According to DFT (PBEsol), orthorhombic ordered Mg0.5Zn0.5O [Pmmn, orthorhombic] ((010) biaxial strain, ε = +2%) (remark: without LO-TO splitting) has a top optical phonon of 526 cm⁻¹.
According to optB88-vdW, TiC2O6 [C222] (remark: without LO-TO splitting) has a top optical phonon of 1211 cm⁻¹.
At the DFT-LDA level, anatase-type SnO2 (remark: without LO-TO splitting) shows a top optical phonon of 747 cm⁻¹. When SnO2 (rutile, P42/mnm) is measured, the highest zone-centre phonon is 779.5 cm⁻¹ (powder, 80 K, Raman spectroscopy).
According to MACE-MPA-0 (machine-learned potential), monoclinic Hf4 Pt1 Si3 [Pm, monoclinic] (remark: without LO-TO splitting) has a top optical phonon of 345 cm⁻¹.
At the DFT (PBE) level, beta-Si3N4 [P6_3/m, hexagonal] (initial structure: P63) (remark: without LO-TO splitting) shows a top optical phonon of 1028 cm⁻¹. Measurements on it find a highest zone-centre phonon of 1047 cm⁻¹ (Raman).
According to SevenNet-0 (machine-learned potential), cubic Ti1 W1 [Pm-3m, cubic] (+1.2% strain applied along the [111] axis) (remark: without LO-TO splitting) has a top optical phonon of 164 cm⁻¹.
At the DFT (PBEsol) level, rhombohedral Nb1 Si2 Ti1 [R-3m, rhombohedral] (remark: without LO-TO splitting) shows a top optical phonon of 404 cm⁻¹.
At the DFT (PBE) level, trigonal B1 In1 N2 [P3m1, trigonal] (remark: without LO-TO splitting) shows a top optical phonon of 1121 cm⁻¹.
At the DFT (PBEsol) level, monoclinic Al2 Ga4 P3 Sb3 [Pm, monoclinic] (remark: without LO-TO splitting) shows a top optical phonon of 401 cm⁻¹.
At the DFT (PBE) level, tetragonal ordered HgS0.25Te0.75 [P-4m2, tetragonal] (remark: without LO-TO splitting) shows a top optical phonon of 196 cm⁻¹.
According to RPBE, monoclinic Mo2 Ta1 W1 [P2/m, monoclinic] (remark: without LO-TO splitting) has a top optical phonon of 231 cm⁻¹.
According to DFT (PBEsol), a sheet of Te2 Zr1 (uniaxial strain of -0.5% parallel to the shortest primitive vector) (remark: without LO-TO splitting) has a top optical phonon of 216 cm⁻¹.
According to DFT (PBE), trigonal Lu1 O3 Y1 [P3m1, trigonal] (remark: without LO-TO splitting) has a top optical phonon of 503 cm⁻¹.
At the MACE-MPA-0+D3(BJ) (machine-learned potential) level, orthorhombic Ba3 O9 Sn1 Ti2 [Amm2, orthorhombic] (remark: without LO-TO splitting) shows a top optical phonon of 701 cm⁻¹.
At the MACE-MPA-0 (machine-learned potential) level, trigonal As1 B1 In1 N1 [P3m1, trigonal] (remark: without LO-TO splitting) shows a top optical phonon of 559 cm⁻¹.
At the PET-OMat-S (machine-learned potential) level, ZrTi2Cr2N5 [R3m] (remark: without LO-TO splitting) shows a top optical phonon of 578 cm⁻¹.
According to MACE-MPA-0+D3(BJ) (machine-learned potential), cubic Hf1 O6 Pb1 Sr2 [Fm-3m, cubic] (remark: without LO-TO splitting) has a top optical phonon of 794 cm⁻¹.
According to DFT (r2SCAN), Pb2Zn2Se2TeS [P3m1] (remark: without LO-TO splitting) has a top optical phonon of 286 cm⁻¹.
At the DFT (PBE) level, hexagonal C1 Hf1 [P6_3mc, hexagonal] ((0001) in-plane biaxial strain of -1.5%, no out-of-plane cell relaxation) (remark: without LO-TO splitting) shows a top optical phonon of 673 cm⁻¹.
According to PET-MAD-S 1.6+D3(BJ) (machine-learned potential), monoclinic Pt1 S4 Zr1 [P2/m, monoclinic] (remark: without LO-TO splitting) has a top optical phonon of 338 cm⁻¹.
At the DFT (PBE) level, rhombohedral KAsF6 [R-3, rhombohedral] (ε = +3% along [11-20], all other strain components zero) (remark: without LO-TO splitting) shows a top optical phonon of 639 cm⁻¹. Measurements on unstrained KAsF6 (R-3) find a highest zone-centre phonon of 703 cm⁻¹ (powder, infrared absorption).
According to DFT (r2SCAN), Tc2Al [I4/mmm] (-1.5% uniaxial strain along [001]) (remark: without LO-TO splitting) has a top optical phonon of 354 cm⁻¹.
According to WC, orthorhombic ordered Cd0.25Zn0.75O [Amm2, orthorhombic] (remark: without LO-TO splitting) has a top optical phonon of 593 cm⁻¹.
At the PET-OMAD-S (machine-learned potential) level, tetragonal Ag1 Hf1 [P4/nmm, tetragonal] (remark: without LO-TO splitting) shows a top optical phonon of 165 cm⁻¹.